Calculated properties

Q: What does HSE06 give for ZrPt<sub>6</sub>Cu intermetallic (P4/mmm) (at p = 16 GPa)?
A: The calculated bandgap energy is 0.00 eV.

Task: estimate the LDA result for InGa<sub>2</sub>Se<sub>4</sub> (indium gallium selenide) (P-42m) ((100) plane strained biaxially by +1.2%).
Answer: calculated bandgap energy 0.00 eV

Task: estimate the HSE06 result for In<sub>2</sub>Ga<sub>4</sub>AlSb<sub>7</sub> (indium gallium aluminum antimonide) (R3m).
Answer: calculated bandgap energy 0.48 eV

Q: What does PBE0 give for dibismuth tritelluride (Bi<sub>2</sub>Te<sub>3</sub>) (P-3m1) ((0001) plane strained biaxially by -1%)?
A: The calculated bandgap energy is 1.74 eV.
In experiments on unstrained Bi2Te3 (R-3m), the band gap is 0.15 eV (300 K, optical absorption edge).

Q: What does HSE06 give for Rh<sub>3</sub>CoCu<sub>6</sub>Al<sub>2</sub> intermetallic (Cm)?
A: The calculated bandgap energy is 0.00 eV.

Task: estimate the r2SCAN+SOC result for fluorite-type PtSn<sub>2</sub> ((111) plane strained biaxially by -1.5%).
Answer: calculated bandgap energy 0.00 eV

Task: estimate the r²SCAN result for YPS (Y<sub>2</sub>Si<sub>2</sub>O<sub>7</sub>) (Fd-3m).
Answer: calculated bandgap energy 5.54 eV

Q: What does rev-vdW-DF2 give for β-PbO (Pbcm)?
A: The calculated bandgap energy is 2.00 eV.
Experimentally, it has a band gap of 2.8 eV (massicot).

Q: What does HSE06 give for CoNiZrSi<sub>2</sub> (cobalt nickel zirconium silicide) (F222)?
A: The calculated bandgap energy is 0.00 eV.

Q: What does HSE06 give for PbMnCdF6 (P312)?
A: The calculated bandgap energy is 3.82 eV.

Q: What does r²SCAN give for Ta<sub>5</sub>Mn<sub>4</sub>Ir intermetallic (P4/mmm)?
A: The calculated bandgap energy is 0.00 eV.

Q: What does HSE06 give for FePtF<sub>6</sub> (iron platinum fluoride) (P-31c) (ferromagnetically ordered)?
A: The calculated bandgap energy is 0.00 eV.

Task: estimate the r2SCAN+D3(BJ)-ATM result for TiNb<sub>3</sub>P<sub>4</sub> (titanium niobium phosphide) (Pmm2).
Answer: calculated bandgap energy 0.00 eV

Q: What does LDA give for TiAl3-type TaPd<sub>3</sub>?
A: The calculated bandgap energy is 0.00 eV.

Task: estimate the TASK result for Ta4Nb2C3 (P3m1).
Answer: calculated bandgap energy 0.00 eV

Task: estimate the HSE06 result for Ru4AgGa5 (P4/mmm).
Answer: calculated bandgap energy 0.00 eV

Q: What does sX-LDA give for Au2Al (P63/mmc)?
A: The calculated bandgap energy is 0.00 eV.
As measured, Au2Al (phase not stated) has a band gap of 0 eV (metallic, no gap).

Task: estimate the TPSSh result for MgTl<sub>2</sub>Se<sub>4</sub> (magnesium thallium selenide) (P-42m).
Answer: calculated bandgap energy 0.94 eV

Q: What does HSE12s give for TiW<sub>2</sub>Al<sub>5</sub> intermetallic (P4/mmm)?
A: The calculated bandgap energy is 0.00 eV.

Task: estimate the PBEsol result for ordered InSb<sub>0.5</sub>As<sub>0.5</sub> (P-4m2).
Answer: calculated bandgap energy 0.00 eV
In the lab, InSb0.5As0.5 (alloy, zinc blende, F-43m) shows a band gap of 0.11 eV (film, 5 K, magneto-infrared transmission).

Q: What does DD-RSH-CAM give for thiourea (CH4N2S) (Pnma) (at 3 GPa)?
A: The calculated bandgap energy is 5.67 eV.

Task: estimate the r2SCAN+D3(BJ)-ATM result for ScRuZn5 (P4/mmm) (+2.4% biaxial strain in the (001) plane, other dimensions held).
Answer: calculated bandgap energy 0.00 eV

Q: What does r²SCAN give for MgB<sub>2</sub>Te<sub>4</sub> (I4/m) (remark: doubtful: the gap is so narrow that the bands may be crossed or inverted)?
A: The calculated bandgap energy is 0.14 eV.

Task: estimate the HSE06 result for UPb intermetallic (Pm-3m).
Answer: calculated bandgap energy 0.00 eV